- Ga₂CoGd (space group Cmmm, No. 65): r²SCAN magnetization M 0.0 μB per atom
- BiSbBr4Cl2 (space group C2): optB86b-vdW magnetization M 0.0 μB per atom
- NaLiSr2H6 (space group P21/c): r²SCAN magnetization M 0.0 μB per atom
- Zn₂Pt₂Cs (space group I4/mmm, No. 139): r2SCAN+rVV10 magnetization M 0.0 μB per atom
- α-CsCl (space group Pm-3m): r2SCAN+rVV10 magnetization M 0.0 μB per atom
- Th₅Ac₂Si₁₂ (space group P6/mmm, No. 191): r2SCAN+rVV10 magnetization M 0.0 μB per atom
- Li2Hf5(CN2)2N6 (space group P-3m1): r²SCAN magnetization M 0.0 μB per atom
- SrNi2 (space group Fd-3m): GGA-PBE magnetization M 0.0 μB per atom
- UAsTe (space group P4/nmm, No. 129): r²SCAN (remark: the magnetic order is undecided) magnetization M 0.8 μB per atom; vs observed: UAsTe (I4/mmm): saturation moment per atom 0.43 μB (magnetization)
- Al₄Pa (space group Imma, No. 74): r²SCAN magnetization M 0.0 μB per atom
- Bi2MoO6 (space group Fmm2): r2SCAN+U magnetization M 0.0 μB per atom
- Ac₃Y (space group Pm3̄m, No. 221): GGA-PBE magnetization M 0.0 μB per atom
- pašavaite (Pb₂Pd₃Te₂): r²SCAN magnetization M 0.0 μB per atom
- Ga₃Rh (space group Cmcm, No. 63): r²SCAN magnetization M 0.0 μB per atom
- CaUO4 (space group R-3m): r2SCAN+rVV10 magnetization M 0.0 μB per atom
- Zn₂Cu₃Sr (space group P6/mmm, No. 191): r²SCAN magnetization M 0.0 μB per atom